Calculated properties

| Compound | Space group | Functional | Result | observed |
|---|---|---|---|---|
| cubic IrLiRb<sub>2</sub>F<sub>6</sub> | Fm-3m | HISS | calculated HISS band gap 5.78 eV; calculated HISS minimum direct gap minus fundamental gap 0.00 eV | - |
| tetragonal RhNiCr | P4/mmm | DFT-r2SCAN | ρ<sub>calc</sub> 9.47 g/cc; E<sub>compound</sub> − E<sub>competing</sub> phases 56 meV per atom; energy of cohesion 4.57 eV/atom; density of states at the Fermi level 1.09 per eV per atom | - |
| monoclinic V<sub>2</sub>Co<sub>2</sub>O<sub>7</sub> | C2/m | r2SCAN+U | E<sub>f</sub> -1.98 eV/atom | - |
| orthorhombic TlGeBr<sub>3</sub> | Pna2<sub>1</sub> | r2SCAN+rVV10 | volume per atom 31.9 Å³ per atom | - |
| calcium ferrite-type Sc<sub>2</sub>SrO<sub>4</sub> | - | DD-r2SCANH with spin-orbit coupling | calculated bandgap 6.18 eV | - |
| rhombohedral Cd<sub>2</sub>Ra<sub>3</sub>O<sub>3</sub>S<sub>2</sub> | R3m | DFT-r2SCAN | volume per atom 25.1 Å³ per atom | - |
| cubic Zr<sub>4</sub>Ge<sub>3</sub>As | Pm-3m | DFT-PBE | ρ<sub>calc</sub> 6.65 g/cc; energy of cohesion 5.72 eV/atom; density of states at the Fermi level 0.36 per eV per atom | - |
| SbSI | Pnma | HSE06 with spin-orbit coupling | calculated bandgap 2.09 eV | band gap = 1.89 eV (paraelectric orthorhombic Pnma, single crystal, 300 K, optical absorption spectroscopy) |
| HgO | I41md | r2SCAN+rVV10 | E<sub>f</sub> -0.20 eV/atom | HgO (montroydite, Pnma): formation enthalpy = -21.71 kcal/mol (red form) |
| cubic PbNa<sub>2</sub>Br<sub>4</sub> | Fd-3m | r2SCAN+rVV10 | fraction of lead s states at the valence band edge 16 % | - |
| szomolnokite (FeSO<sub>4</sub>·H<sub>2</sub>O) | C2/c | r2SCAN+U | maximum local moment m<sub>max</sub> 3.47 Bohr magnetons; magnetization 0.00 T; energy change from FM to the most stable non-FM ordering -8 meV per magnetic atom | - |
| Na2(OH)2·H2O | Amm2 | DFT-HSE06 | calculated smallest valence-to-conduction band separation at the same k-point 5.43 eV | - |